formula; space group; case; lab value; theory; remark; result
La2Ni4ZnGa3; P-4m2; +2.4% uniaxial strain along [110], other dimensions held; -; r2SCAN; -; "N(E) within ~0.2 eV of EF 0.780 states/eV per atom; σ_uniaxial (tensile > 0) 2.465 GPa"
Bi₂Mg₇; No. 162; -; -; HSE06; doubtful; N(E) within ~0.2 eV of EF 0.381 states/eV per atom
CuMnSc₂Si₄; No. 38; on the lattice of Sc2MnCuGa4; -; PBEsol; -; "N(E) within ~0.2 eV of EF 0.486 states/eV per atom; spin polarization around the Fermi energy -2.24 %; maximum spin magnetic moment on a single atom 0.662 μ_B"
HgPbSe₂; No. 123; -; -; MS-B86bl; -; "N(E) within ~0.2 eV of EF 0.293 states/eV per atom; average Fermi velocity 6.001 10⁵ m/s"
Fe3Si; Fm-3m; -3% uniaxial strain along [111]; unstrained Fe3Si (Fm-3m): ordered moment = 2.4 μB (for Fe); PBEsol; -; "N(E) within ~0.2 eV of EF 0.956 states/eV per atom; average Fermi velocity 1.875 10⁵ m/s; spin polarization around the Fermi energy 23.34 %; maximum spin magnetic moment on a single atom 2.442 μ_B; σ_uniaxial (tensile > 0) -13.82 GPa"
As₃CsZn₄; No. 123; -; -; PBEsol; -; N(E) within ~0.2 eV of EF 0.066 states/eV per atom
Au3Sn4; C2/m; -; -; OFR2; -; N(E) within ~0.2 eV of EF 0.375 states/eV per atom
Cu4CdSn; C2/m; -; -; BEEF-vdW; -; N(E) within ~0.2 eV of EF 0.263 states/eV per atom